MnRb$_{2}$Se$_{2}$ (Ibam), +1.2% biaxial strain in the (100) plane | DFT (PBE) | magnetization M: 1.00 μB/atom
PtSSe (C2/m), -0.8% biaxial strain in the (001) plane | DFT-LDA | E$_{strain}$: 1.563 meV/atom | average of the two in-plane principal stresses (tension taken as positive): -1.756 GPa
WZ AlAs | DFT-LDA | lowest optical phonon frequency at Γ (imaginary shown as negative): 68.04 cm^-1
TiWO$_{4}$ (Pmmm) | DFT (PBEsol) | volume per atom: 10.8 Å^3/atom
NbTa$_{5}$N$_{6}$ (Cm) | PET-MAD-S 1.6 (machine-learned potential) | ΔH$_{f}$: -1.30 eV atom⁻¹
Sn$_{2}$Mn$_{3}$V$_{3}$ (P$\bar{6}$m2) | DFT (PBEsol) | ΔH$_{f}$: -0.02 eV atom⁻¹
AlZnRe$_{2}$Mo$_{2}$ (Cm), +1.2% biaxial strain in the (100) plane | DFT (PBEsol) | maximum distance from Zn to its first-shell neighbors: 3.206 Å | lattice strain Δd/d$_{0}$ of the (100) planes: -1.399 %
VTiO$_{4}$ (I$\bar{4}$m2), +3.6% biaxial strain in the (001) plane | PET-OMat-S (machine-learned potential) | volume per atom: 11.9 Å^3/atom
GeHf$_{2}$N$_{4}$ (Pm) | DFT (PBE) (remark: doubtful) | directional harmonic mean hole mass ⟨1/m$_{h}$*⟩⁻¹: 2.233 m0
HInO$_{2}$ (Pnnm), on the lattice of HGaO2 | DFT (r2SCAN) | lowest optical phonon frequency at Γ (imaginary shown as negative): 33.59 cm^-1 | ⟨ε$_{∞}$⟩: 3.603 | mean long-wavelength refractive index: 1.898
Ga$_{2}$In$_{6}$Se$_{5}$S$_{3}$ (P3m1), -3% uniaxial strain along [1-100] | PBE+D3(BJ) | ⟨ε$_{⊥}$⟩: 0.821 %
rutile TiO$_{2}$ (P4$_{2}$/mnm) | DFT (PBEsol) | mass per unit volume: 4.281 g/cm3 | avg. NN distance r$_{NN}$: 1.942 Å | cell parameter a: 4.591 Å | unit-cell parameter c: 2.939 Å | average distance from the Ti site to its 6 nearest neighbors: 1.954 Å; vs measured: density 4260 kg/m³ (rutile, 298 K), a = 4.587, c = 2.954 Å (rutile, low temperature)
Ge$_{5}$Si$_{3}$ (P3m1), at 0.5 GPa | DFT (PBE) | cell parameter a: 3.976 Å | unit-cell parameter c: 13.06 Å | mass per unit volume: 4.156 g/cm3 | avg. NN distance r$_{NN}$: 2.428 Å | minimum first-shell distance around Ge: 2.413 Å | maximum distance from Ge to its first-shell neighbors: 2.486 Å
CoSi2 (I4/mmm) | PW91 | theoretical bandgap energy: 0.00 eV
rock-salt NbC (Fm$\bar{3}$m), at 10 GPa | WC | theoretical bandgap energy: 0.00 eV; vs measured: NbC (Fm-3m) at ambient pressure: band gap 0 eV (a metal, no gap)
NiMnCl$_{2}$Br$_{2}$ (C2/m) | DFT-LDA | largest local magnetic moment (spin contribution): 4.357 μ_B
SnSO4, sheet, +1% biaxial strain in its plane | HSE06@PBE | theoretical smallest direct gap: 5.597 eV
GeSi$_{7}$ (Amm2) | DFT (PBEsol) (remark: doubtful) | electron effective mass m*: 0.31 m0
TiHfZn$_{2}$O$_{6}$ (C2/m) | MACE-MPA-0 (machine-learned potential) | ΔH$_{f}$: -2.64 eV atom⁻¹
RhCo (P3m1), +1.2% biaxial strain in the (0001) plane | DFT (PBEsol) | lattice strain Δd/d$_{0}$ of the (0001) planes: -0.764 %
Co$_{5}$CuO$_{6}$ (P3m1), at 8 GPa | vdW-DF-C09 | average DOS within approximately ±0.4 eV of the Fermi level: 1.121 states/eV per atom | spin polarization near the Fermi level: -32.16 % | largest local magnetic moment (spin contribution): 2.320 μ_B
Mg$_{4}$CdO$_{5}$ (I$\bar{4}$m2), -0.8% biaxial strain in the (001) plane | DFT (PBEsol) (remark: without LO-TO splitting) | highest phonon wavenumber at q = 0 (without LO–TO splitting): 646 cm^-1
InB4P5 (Cm) | GFN1-xTB (tight binding) | theoretical bandgap energy: 0.44 eV
Ga$_{2}$CdO$_{4}$ spinel | optB88-vdW | volume per atom: 11.8 Å^3/atom